First-principles data

When a sheet of Sn2Pb2P2IBr is calculated with HSE06+D3(BJ), the calculated band gap is 1.2 eV.

We ran DFT-PBEsol on intermetallic Fe<sub>3</sub>Pt<sub>4</sub>Ni<sub>5</sub> in Pmmm and found that its magnetic moment is 1.1 μB/atom.

When BaTaS3 in P63/mmc is calculated with r²SCAN+D3(BJ)-ATM, the density of states within about 0.2 eV of the Fermi level is 0.251 states/eV per atom.

We ran DFT-PBEsol on ZnIn<sub>2</sub>SiO<sub>6</sub> in P4/mmm and found that its lattice constant a is 3.667 Å, its lattice constant c is 7.593 Å, its density is 6.814 g/cm³ and its mean distance to the nearest neighbour is 1.946 Å.

We ran PBE+U on the gadolinium cobalt silicide Gd<sub>2</sub>Co<sub>3</sub>Si<sub>5</sub> in Ibam and found that its largest spin moment on one atom is 6.890 μB.

As measured, HfO2 (monoclinic, P21/c) has a smallest direct gap of 5.61 eV (powder, 300 K, diffuse reflectance). We ran GW (G0W0 from PBE) on cubic HfO<sub>2</sub> and found that its calculated smallest direct gap is 5.486 eV.

We ran SevenNet-l3i5 (machine-learned potential) on intermetallic Zr<sub>2</sub>Ni<sub>8</sub>AgGa in R3m (biaxial ε<sub>∥</sub> = -2%, (0001) plane) and found that its volume is 13 Å³/atom.

When the cesium copper iodide CsCu<sub>2</sub>I<sub>3</sub> in Cmcm is calculated with DFT-PBEsol, the electron effective mass is 0.25 m_e.